## tetragonal Ga3In5Te8 in I4/mmm, No. 139, neutral Ga-on-Te antisite defect (next to 1 Ga and 5 In), 32-atom supercell, elemental reference states
PET-OMat-S (machine-learned potential) results
formation energy: 1.04 eV

## monoclinic NiPtSb4 in P2/m, No. 10
BLYP results
density of states within about 0.4 eV of the Fermi level: 0.367 states/eV per atom

## Hf3Ta2NbC6 in P-3m1, neutral Ta-on-Hf antisite (site 2 of 2), 36-atom cell
OFR2 results
density of states within about 0.4 eV of the Fermi level: 0.283 states/eV per atom

## orthorhombic GaPSr in Pnma, No. 62
DFT-r2SCAN results
volume: 24.3 Å³ per atom

## Sc4FeZn3 in P4/mmm
PBEsol+DMFT results
largest lasting moment of a d shell in the paramagnet: 0.179 μB
largest instantaneous moment of a d shell: 1.679 μB
mass enhancement of the quasiparticles: 1.054

## ZrSn3Te4S4 in P2/m
rev-vdW-DF2 results
volume: 27.9 Å³ per atom

## cubic GeMnRhTi in F-43m, No. 216
BEEF-vdW results
calculated smallest direct gap: 0.266 eV

## cubic Bi2Mg6N in Fm-3m, No. 225, (111) facet, 15.6 Å thin film
DFT-HSE06 results
calculated band gap: 0.00 eV

## FeMn2S4 in Cm
DFT-PBEsol results
remark: doubtful: the average over energy may be far from the value at the Fermi level itself, and can even change the other way
density of states within about 0.4 eV of the Fermi level: 0.709 states/eV per atom

## beta-gallium(II) selenide, Ti substituting for Ga, sublattice concentration 1/16
HSE06+D3(BJ) results
calculated gap between filled and empty levels: 0.000 eV
net spin moment of the cell: 1 μB
largest spin moment on one atom: 0.840 μB

## monoclinic AgS4Y5 in C2/m, No. 12
DFT-r2SCAN results
density: 5.113 g/cm³
mean distance to the nearest neighbour: 2.762 Å
lattice constant a: 13.26 Å
lattice constant b: 3.915 Å
lattice constant c: 9.845 Å
β of the conventional cell: 120.1 °

## Te in P3121
DFT (LDA) results
remark: doubtful: it relaxed to a cell whose proportions differ from the given one's by over 8%
volume: 31.0 Å³ per atom
measured: volume 33.77 Å³/atom (diffraction)

## trigonal MoS2Se2W in P3m1, No. 156, Sb substituting for Se (next to 3 Mo), sublattice concentration 1/8
OFR2 results
remark: doubtful: the moment doesn't fit the electron count, so bands are partly filled on this k-mesh
calculated widest gap near the Fermi level: 0.813 eV
calculated gap between filled and empty levels: 0.000 eV
measured: MoS2Se2W (alloy, P63/mmc): optical gap 1.74 eV (nanostructure, UV-Vis absorbance)

## orthorhombic Ag5IrSc6 in Cmmm, No. 65, (010) facet, 14.3 Å thin film
PET-OMAD-S (machine-learned potential) results
surface energy: 1.14 J/m²

## monoclinic Al2In2PSb3 in Cm, No. 8, (010) facet, 10.9 Å thin film
DFT-PBEsol results
calculated smallest direct gap: 0.951 eV

## scheelite scandium vanadate, (001) facet, 10.5 Å thin film
DFT-r2SCAN results
electron affinity: 5.33 eV

## monoclinic CuF4Pb in C2/m, No. 12
DFT-r2SCAN results
mean electron effective mass: 2.07 electron masses

## monoclinic Ag2CdS3SeSi in Cm, No. 8, (010) facet, 3.9 Å thin film
DFT-r2SCAN results
electron affinity: 3.51 eV

## trigonal Pd2Se6Te in P-31m, No. 162
optPBE-vdW results
calculated band gap: 0.00 eV

## triclinic CaGe2O5, B substituting for Ge (site 1 of 3), sublattice concentration 1/8
DFT-HSE06 results
remark: doubtful
calculated widest gap near the Fermi level: 2.269 eV

## rhombohedral InN8Sc6Y in R3m, No. 160, neutral In-on-Sc antisite defect (site 3 of 6), 48-atom supercell, elemental reference states
DFT-PBEsol results
formation energy: 4.72 eV

## monoclinic Ca6FO5 in C2/m, No. 12
r2SCAN+D3(BJ) results
formation energy: -3.18 eV per atom

## rhombohedral K3Mn2O8 in R-3m, No. 166
AM05 results
density of states within about 0.4 eV of the Fermi level: 0.497 states/eV per atom
spin polarisation near the Fermi level: 48.20 %
largest spin moment on one atom: 0.390 μB

## orthorhombic CrHfSi in Pnma, No. 62, (010) facet, 6.8 Å thin film
DFT-HSE06 results
calculated band gap: 0.00 eV